Simulation summary

Crystal; Symmetry; System; Theory; Remark; Computed electronic band gap [eV]; experimental value
Ba2PbWO6; I4/m; -; r2SCAN meta-GGA; -; 2.24; -
SnHfSi2O8; Pm, No. 6; -; HSE06@PBE; -; 4.28; -
Y3CH5; P-62m, No. 189; -; rSCAN; -; 0.00; -
Ga2In4Sb3As3; P-4m2, No. 115; uniaxial strain ∥ [110]: +1%; DFT-LDA; -; 0.00; -
Cd2ZnTe3; I-4m2; -3% biaxial strain in the (001) plane, other dimensions held; mBJ; -; 1.96; -
NbW2VC4; Pmm2, No. 25; at a pressure of 5 GPa; r2SCAN meta-GGA; -; 0.00; -
WC-type WN; -; under biaxial strain of -2.25% in the (0001) plane; PW91; -; 0.00; -
Al2In2As2SbP; Pm, No. 6; -; PW91; -; 0.28; -
YIn4N5; I4/m; +1.5% biaxial strain in the (001) plane, other dimensions held; DFT-LDA; -; 0.31; -
AlH3; Pnnm; -3% biaxial strain in the (010) plane; HSE06@PBE; -; 4.37; unstrained AlH3 (R-3c): optical gap 3.72 eV (powder, UV-vis diffuse reflectance absorption edge)
MoSTe; -; atomically thin sheet, uniaxial strain ε_xx = +2%, x ∥ shortest lattice vector; DFT (PBE); -; 0.84; -
HfZr3C3N; R3m; +0.8% biaxial strain in the (0001) plane; MS2; -; 0.00; -
CrCaF4; I4/mcm, No. 140; spins antiparallel between neighbouring (101) planes; HSE06 hybrid DFT; -; 4.73; -
VNbO5; Cm, No. 8; under biaxial strain of +0.8% in the (001) plane; HSEsol; -; 2.98; -
SnO2; P63/mmc, No. 194; -; HSE06@PBE; -; 3.50; SnO2 (phase not stated): band gap 3.6 eV (bulk, approximate)
AlScN2; P4/mmm, No. 123; -; DFT-LDA; -; 0.58; -
TaGe2Sb; R3m; +3% biaxial strain in the (0001) plane; DFT (PBE); -; 0.00; -
VAu2CS; P-6m2, No. 187; in the unit cell of Tl2VCS; r2SCAN meta-GGA; -; 0.00; -
MoWTe4; P21/m, No. 11; uniaxial strain ∥ [010]: -2.4%; RPBE; -; 0.00; -
Sn2Sr2O5Te; I422, No. 97; at a pressure of 2 GPa; r²SCANh; doubtful: the k-points may have missed a band edge, or a crossing of bands; 0.23; -
CuSbSe2; R3m, No. 160; at a pressure of 0.5 GPa; DFT (PBE); -; 0.00; CuSbSe2 (Pnma) at ambient pressure: optical gap 1.05 eV
HfTaSi4; F222; -; rSCAN; -; 0.00; -
InAl3O6; R3; -; PBE+D3; -; 3.51; -
Al2ScYN4; P2/m, No. 10; -; DFT (PBE); -; 0.65; -
Ti2S3Te; R-3m, No. 166; -; DFT (PBEsol); -; 0.00; -
wurtzite ZnO; -; uniaxial strain ∥ [11-20]: +1%; PBE0@PBE; -; 3.27; unstrained ZnO (P63mc): band gap 3.37 eV (300 K)
TiO2; P42/nmc, No. 137; -; r²SCANh; -; 3.74; TiO2 (anatase, I41/amd): band gap 3.25 eV
B2NAs; P-6m2, No. 187; -; vdW-DF2; -; 0.16; -
KNa2AsO4; I-42m; on the lattice of KAg2AsO4; HSE06 hybrid DFT; -; 5.37; -
Zn3CdO4; Cm, No. 8; -; DFT (PBE); -; 0.32; Zn3CdO4 (alloy, P63mc): band gap 2.46 eV (film, near-band-edge luminescence)
YNa3Br6; Fm-3m, No. 225; at a pressure of 4 GPa; PBE0@PBE; -; 4.95; -
MgO; Pm-3n, No. 223; -; PW91; -; 2.89; MgO (Fm-3m): band gap 7.8 eV (direct)